Calculated properties

According to RPBE, the (0001) surface of TaRh6In5 (R3m) has an E_ads(H) from RPBE of -0.17 eV, an E_ads(S) from RPBE of -0.57 eV and a difference in energy of adsorption (H minus S) at the GGA-RPBE level of 0.40 eV. According to r2SCAN meta-GGA, Pd5Se4 (palladium selenide) (P2_1/c, No. 14) has a crystallographic density D_x of 8.32 g/cm³, an E_compound − E_competing phases of 31 meV/atom, an atomization energy per atom of 3.73 eV per atom and a total density of states (TDOS) at E_F of 0.39 per eV per atom. At the r2SCAN+rVV10 level, the (001) surface plane of Cd8Hg3MoSe4Te8 (Cm, No. 8) shows a surface energy σ of 0.37 J/m2. According to r2SCAN+rVV10, Pt5Te8 (platinum telluride) (P-3m1, No. 164) has a shear modulus of 25 GPa and an elastic modulus (E) of 66 GPa. At the r2SCAN meta-GGA level, the (210) surface plane of BaPdSi (barium palladium silicide) (P2_13, No. 198) shows a workfunction of 3.01 eV. At the r2SCAN meta-GGA level, Al8C3N4 (R3m, No. 160) shows a volume per atom of 10.9 Å³ per atom. In the lab, it shows a volume of 10.93 Å³/atom (diffraction). According to r2SCAN+rVV10, Ta2RuOs intermetallic (Fm-3m, No. 225) has a volume per atom of 15.8 Å³ per atom. At the r2SCAN meta-GGA level, BaKNbO6Zr (F-43m, No. 216) shows a shear modulus of 105 GPa and an elastic modulus (E) of 262 GPa. According to r2SCAN meta-GGA, In2Li2O16TeW3 (P2, No. 3) has an optical dielectric constant calculated with r2SCAN of 4.22. At the r2SCAN meta-GGA level, Ni20Al3B6 (nickel aluminum boride) (Fm-3m, No. 225) shows a crystallographic density D_x of 7.85 g/cm³, an E_compound − E_competing phases of -18 meV/atom, an atomization energy per atom of 5.24 eV per atom and a total density of states (TDOS) at E_F of 0.45 per eV per atom. According to a learned potential, on a structure that the potential relaxed and DFT didn't, Sr7Pd8AuF48 (strontium palladium gold fluoride) (P-1, No. 2) has an equilibrium volume V_0 from ML force field relaxation only (no DFT relaxation) of 14.47 Å³ per atom, a MLIP formation energy (MLIP-relaxed structure, no DFT relaxation) of -2.235 eV per atom and an energy relative to competing phases from a machine-learning potential, on a geometry optimized with the potential but not with DFT of 44 meV/atom. According to r2SCAN meta-GGA, the (001) surface plane of ordered LiPd2Ge0.5Si0.5 (P2_1/m, No. 11) has an adsorption energy of the undissociated CO2 molecule with the r²SCAN meta-GGA of -0.52 eV. According to r2SCAN+U, AsFeLiO3 (P1, No. 1) has a maximum on-site magnetic moment of 3.43 μB, a magnetization of 0.00 T and a FM stabilisation energy against the most favourable competing order of -4.9 meV per magnetic atom. At the a learned potential, on a structure that the potential relaxed and DFT didn't level, La3LiLu2O12Si2 (I4_1/acd, No. 142) shows an equilibrium volume V_0 from ML force field relaxation only (no DFT relaxation) of 13.39 Å³ per atom, a MLIP formation energy (MLIP-relaxed structure, no DFT relaxation) of -3.606 eV per atom and an energy relative to competing phases from a machine-learning potential, on a geometry optimized with the potential but not with DFT of 58 meV/atom. At the DD-r2SCANH with spin-orbit coupling level, Zn2In2GaAs3Te2 (C2) shows a difference between the lowest direct and fundamental band gaps (E_dir − E_g) in DD-r2SCANH of 0.00 eV. According to r2SCAN+rVV10, Ag8Na2O20Rb5V5 (I-4, No. 82) has a calculated VBM–CBM gap of 1.90 eV. According to r2SCAN+rVV10, In2O6Te (P321, No. 150) has a formation energy from the elements of -1.65 eV per atom. According to r2SCAN meta-GGA, AcFTe (P6_3/mmc, No. 194) has a bulk modulus B_0 of 68 GPa. According to a learned potential, on a structure that the potential relaxed and DFT didn't, LiNi4Sb2 (lithium nickel antimonide) (I4/mcm, No. 140) has an equilibrium volume V_0 from ML force field relaxation only (no DFT relaxation) of 15.39 Å³ per atom, a MLIP formation energy (MLIP-relaxed structure, no DFT relaxation) of -0.278 eV per atom and an energy relative to competing phases from a machine-learning potential, on a geometry optimized with the potential but not with DFT of 69 meV/atom. At the r2SCAN meta-GGA level, the (110) surface plane of Al3Be2Li3S10Zn2 (I-42d, No. 122) shows a surface energy σ of 0.64 J/m2. According to r2SCAN+rVV10, K3InAs2 (Ibam) has a net magnetic moment μ of 0.00 μB per atom. According to a learned potential, on slabs that it relaxed and DFT didn't, La5Ge3 (P63/mcm) (face: (0 0 1)) has an area-weighted surface energy of the Wulff shape (MLIP-relaxed slabs, no DFT relaxation) of 1.07 J/m2, an area fraction of the dominant facet family in the Wulff shape (MLIP-relaxed slabs, no DFT relaxation) of 23 %, a Wulff shape flatness (MLIP-relaxed slabs, no DFT relaxation) of 1.2, an equilibrium morphology elongation (slabs optimised with an ML potential, not with DFT) of 1, a sphericity Ψ of the Wulff construction from slabs optimized with a machine-learned interatomic potential and not with DFT of 0.98 and a {001} contribution to the surface area of the equilibrium crystal shape (ECS), from slabs optimized with an ML potential rather than DFT of 2 %. At the HSE06 hybrid DFT level, NaMg2AlTe4 (sodium magnesium aluminum telluride) (I-42m, No. 121) shows a calculated minimum direct band gap of 3.11 eV and a calculated fundamental gap including spin–orbit effects of 2.88 eV. According to r2SCAN meta-GGA, NaS4SiSr4 (P-42m, No. 111) has a formation energy from the elements of -1.95 eV per atom.